First-principles data

compound, space group, system, method, remark, result, measured
MgInAlO4, "Cm, #8", -, HSE06, -, calculated largest energy gap near the Fermi level 4.064 eV; calculated energy separation between the highest filled and lowest empty states 4.064 eV, -
Cu5Si10GeP14, "Cm, #8", -, r2SCAN-L, -, calculated largest energy gap near the Fermi level 0.297 eV; calculated energy separation between the highest filled and lowest empty states 0.000 eV, -
α-mercury(II) sulfide, -, "substitutional tellurium on the mercury site, 1 in every 12 substituted", r2SCAN0, -, calculated largest energy gap near the Fermi level 2.253 eV; calculated energy separation between the highest filled and lowest empty states 2.253 eV, undoped HgS (P3121): band gap = 2.1 eV (red form)
TaNb3O10, P1, "neutral Ta-on-Nb antisite (site 3 of 3), 28-atom cell", r2SCAN+rVV10, -, calculated largest energy gap near the Fermi level 2.724 eV; calculated energy separation between the highest filled and lowest empty states 2.724 eV, -
BaScCuS3, "Cmcm, #63", "substitutional arsenic on the sulfur site (6-fold site), 1 in every 18 substituted", PBEsol, -, calculated largest energy gap near the Fermi level 0.543 eV; calculated energy separation between the highest filled and lowest empty states 0.000 eV, "undoped BaScCuS3 (Cmcm): band gap = 2.06 eV (powder, diffuse reflection spectroscopy)"
YSc4AlN6, "Pmmm, #47", "substitutional magnesium on the scandium site (site 2 of 2), 1 in every 8 substituted", PBEsol, -, calculated largest energy gap near the Fermi level 0.395 eV; calculated energy separation between the highest filled and lowest empty states 0.000 eV, -
strontium dioxide, "Cmcm, #63", "substitutional calcium on the strontium site, 1 in every 12 substituted", PBE0, -, calculated largest energy gap near the Fermi level 5.184 eV; calculated energy separation between the highest filled and lowest empty states 5.184 eV, -
CuNbO3, "P-1, #2", "substitutional silver on the copper site, 1 in every 6 substituted", PBEsol, -, calculated largest energy gap near the Fermi level 1.199 eV; calculated energy separation between the highest filled and lowest empty states 1.199 eV, "undoped CuNbO3 (C2/m): band gap = 1.89 eV (powder, diffuse reflectance)"
Rb2CdGe, "Cmcm, #63", "substitutional tin on the germanium site, 1 in every 8 substituted", HSE06, -, calculated largest energy gap near the Fermi level 0.539 eV; calculated energy separation between the highest filled and lowest empty states 0.539 eV, -
Sn2Ge5Si5, "P-4m2, #115", "neutral germanium antisite on the silicon site (next to 4 Sn), simulation box of 48 atoms", LDA, -, calculated largest energy gap near the Fermi level 0.232 eV; calculated energy separation between the highest filled and lowest empty states 0.232 eV, -
In5Al3As8, R3m, "N substituting for As (site 3 of 8), 1 in 24", r2SCAN, -, calculated largest energy gap near the Fermi level 0.241 eV; calculated energy separation between the highest filled and lowest empty states 0.241 eV, -
ScGe2TaO8, I-4, "W substituting for Ta, 1 in 4", PBEsol0, -, calculated largest energy gap near the Fermi level 3.450 eV; calculated energy separation between the highest filled and lowest empty states 3.450 eV; total spin moment per cell 1 μB; maximum atom-resolved spin moment 0.595 μB, -
Cs2Sr2AsSb, "P4mm, #99", "neutral strontium self-interstitial, simulation box of 24 atoms", HSE06, -, calculated largest energy gap near the Fermi level 1.004 eV; calculated energy separation between the highest filled and lowest empty states 0.712 eV, -
Cs2MnSe2, Ibam, "Sb substituting for Se, 1 in 12", PBEsol, not the ground state, calculated largest energy gap near the Fermi level 0.513 eV; calculated energy separation between the highest filled and lowest empty states 0.048 eV, -
molybdenite (molybdenum(IV) sulfide), "P6_3/mmc, #194", "substitutional palladium on the molybdenum site, 1 in every 18 substituted", B3LYP, doubtful, calculated largest energy gap near the Fermi level 0.528 eV; calculated energy separation between the highest filled and lowest empty states 0.528 eV, -
RbScF2Cl2, P4/mmm, "neutral Rb vacancy, 24-atom cell", PBEsol, -, calculated largest energy gap near the Fermi level 4.288 eV; calculated energy separation between the highest filled and lowest empty states 0.000 eV, -
Mo2VSe5Te, -, "substitutional niobium on the molybdenum site (next to 4 Se and 2 Te) in a sheet, 1 in every 6 substituted", HSEsol, -, calculated largest energy gap near the Fermi level 0.632 eV; calculated energy separation between the highest filled and lowest empty states 0.632 eV; total spin moment per cell 2 μB; maximum atom-resolved spin moment 1.248 μB, -
In3Al3As4Sb2, "P2, #3", "substitutional cadmium on the indium site (next to 2 As and 2 Sb), 1 in every 6 substituted", HSE06, -, calculated largest energy gap near the Fermi level 0.789 eV; calculated energy separation between the highest filled and lowest empty states 0.000 eV, -
SrAl2Te4, Cccm, "neutral Te vacancy (site 2 of 2), 28-atom cell", HSE06, -, calculated largest energy gap near the Fermi level 1.596 eV; calculated energy separation between the highest filled and lowest empty states 1.596 eV, -
Ba4As2ClI, "P2/m, #10", -, r2SCAN+rVV10, -, calculated largest energy gap near the Fermi level 1.250 eV; calculated energy separation between the highest filled and lowest empty states 1.250 eV, -
ordered Ga0.375Al0.625As, "Pmm2, #25", "substitutional indium on the gallium site (site 1 of 2), 1 in every 6 substituted", PBEsol, -, calculated largest energy gap near the Fermi level 1.111 eV; calculated energy separation between the highest filled and lowest empty states 1.111 eV, -
MgBi4O8, "P1, #1", "substitutional arsenic on the bismuth site (site 3 of 4), 1 in every 8 substituted", GW (G₀W₀@r2SCAN), doubtful, calculated largest energy gap near the Fermi level 2.041 eV, -
wolframite-type magnesium molybdate, -, "substitutional silver on the molybdenum site, 1 in every 4 substituted", r2SCAN+D3(BJ)-ATM, -, calculated largest energy gap near the Fermi level 1.218 eV; calculated energy separation between the highest filled and lowest empty states 0.000 eV, "MgMoO4 (C2/m): optical gap = 4.97 eV (the energy at which the edge's Urbach tails converge, from 100 to 500 K, by optical absorption, on a single crystal)"
LaPtI, -, nanosheet, r2SCAN, -, calculated largest energy gap near the Fermi level 1.393 eV; calculated energy separation between the highest filled and lowest empty states 1.393 eV, -
Ag2CdSnS2Se2, "Fmm2, #42", -, HISS, -, calculated largest energy gap near the Fermi level 1.421 eV; calculated energy separation between the highest filled and lowest empty states 1.421 eV, -
W3MoSSe7, "Pm, #6", "neutral vacancy on the selenium sublattice (site 3 of 7), simulation box of 24 atoms", vdW-DF-cx, -, calculated largest energy gap near the Fermi level 0.576 eV; calculated energy separation between the highest filled and lowest empty states 0.576 eV, -
MgZn7S8, P3m1, -, HSE06, -, calculated largest energy gap near the Fermi level 3.557 eV; calculated energy separation between the highest filled and lowest empty states 3.557 eV, -
CdSnZn2O4, "Pm, #6", "neutral cadmium antisite on the zinc site (site 2 of 2), simulation box of 32 atoms", B1WC, doubtful: a label or description may not fit the structure that was computed, calculated largest energy gap near the Fermi level 1.345 eV; calculated energy separation between the highest filled and lowest empty states 1.345 eV, -
CaSn2S5, "Pmmn, #59", -, r2SCAN+D3(BJ), -, calculated largest energy gap near the Fermi level 1.622 eV; calculated energy separation between the highest filled and lowest empty states 1.622 eV, -
MgInAlTe4, "I-4, #82", "substitutional titanium on the indium site, 1 in every 5 substituted", LDA, doubtful, calculated largest energy gap near the Fermi level 1.025 eV, -
InGa2P2Sb, "Cm, #8", -, WC, -, calculated largest energy gap near the Fermi level 0.328 eV; calculated energy separation between the highest filled and lowest empty states 0.328 eV, -
Pb3Bi2S6, C2/m, -, HSE06, -, calculated largest energy gap near the Fermi level 1.141 eV; calculated energy separation between the highest filled and lowest empty states 1.141 eV, -